{"formula": "Ge4NF4Cl", "case": "2D sheet", "xc": "DFT (PBEsol)", "a [angstrom]": 4.868, "unit-cell parameter b [angstrom]": 8.118, "average distance from each atom to its closest neighbor [angstrom]": 1.969, "vertical distance between the top and bottom atoms [angstrom]": 3.658}
{"formula": "CuIn2PS2", "sg": "I-4m2", "case": "4.5 GPa", "xc": "DFT (PBEsol)", "cell volume per atom [Å³/atom]": 21.1}
{"formula": "hafnium tin nitride Hf3Sn3N8", "sg": "P-6", "xc": "DFT (PBE)", "minimum optical phonon frequency ω_min at the Γ point (imaginary modes negative) [cm⁻¹]": 52.45}
{"formula": "wurtzite Si0.5Ge0.5", "sg": "P63mc", "xc": "r2SCAN meta-GGA", "formation enthalpy [eV atom⁻¹]": 0.03}
{"formula": "titanium niobium nitride Ti5NbN6", "sg": "P-3m1", "xc": "MACE-MPA-0 (machine-learned potential)", "formation enthalpy [eV atom⁻¹]": -1.65}
{"formula": "BaCaTi2O6", "sg": "P4/mmm", "case": "+1% biaxial strain in the (001) plane", "xc": "PET-MAD-S 1.6+D3(BJ) (machine-learned potential)", "total energy per atom referenced to zero strain [meV atom⁻¹]": 2.753, "mean in-plane stress (negative in compression) [GPa]": 3.632}
{"formula": "ordered Cd0.5Zn0.5S", "sg": "P3m1", "case": "biaxially strained by +0.5% in the (0001) plane", "xc": "DFT-LDA", "cell volume per atom [Å³/atom]": 21.1}
{"formula": "h-BN", "xc": "PBE0", "computed lowest direct bandgap [eV]": 5.599, "observed": "BN (hexagonal layered, P63/mmc): smallest direct gap 6.36 eV (film, 300 K, photocurrent excitation spectroscopy)"}
{"formula": "indium sulfide InS", "sg": "P-6m2", "xc": "SevenNet-0+D3(BJ) (machine-learned potential)", "cell volume per atom [Å³/atom]": 26.0, "observed": "InS (Pnnm): volume 23.29 Å³/atom (diffraction)"}
{"formula": "lead tin selenide PbSnSe2", "sg": "R-3m", "xc": "r2SCAN meta-GGA", "formation enthalpy [eV atom⁻¹]": -0.54}
{"formula": "ordered Mo0.75W0.25S2", "sg": "Imm2", "case": "+0.5% [100] uniaxial strain", "xc": "PBE+D3(BJ)", "computed lowest direct bandgap [eV]": 1.511}
{"formula": "CrTiCN", "sg": "Cm", "case": "+1.2% shear, axes [001] and [010]", "xc": "DFT (PBEsol)", "average distance from each atom to its closest neighbor [angstrom]": 2.051, "d_min(Ti–first shell) [angstrom]": 2.083, "longest center-to-vertex distance in the Ti coordination polyhedron [angstrom]": 2.116}
{"formula": "InBNP", "sg": "P-6m2", "xc": "r²SCAN+D3(BJ)", "cell volume per atom [Å³/atom]": 17.3}
{"formula": "ordered Ta0.75Nb0.25C", "sg": "Cmmm", "xc": "MACE-MPA-0 (machine-learned potential)", "G_VRH [GPa]": 207.2, "E_Hill [GPa]": 524.6}
{"formula": "ordered In0.75Ga0.25As0.25Sb0.75", "sg": "Pmm2", "xc": "PET-OMat-S (machine-learned potential)", "cell volume per atom [Å³/atom]": 33.1}
{"formula": "Sc2InGaO6", "sg": "R3", "case": "+0.5% biaxial strain in the (0001) plane", "xc": "r²SCAN+rVV10", "average electron effective mass [m_e]": 0.43}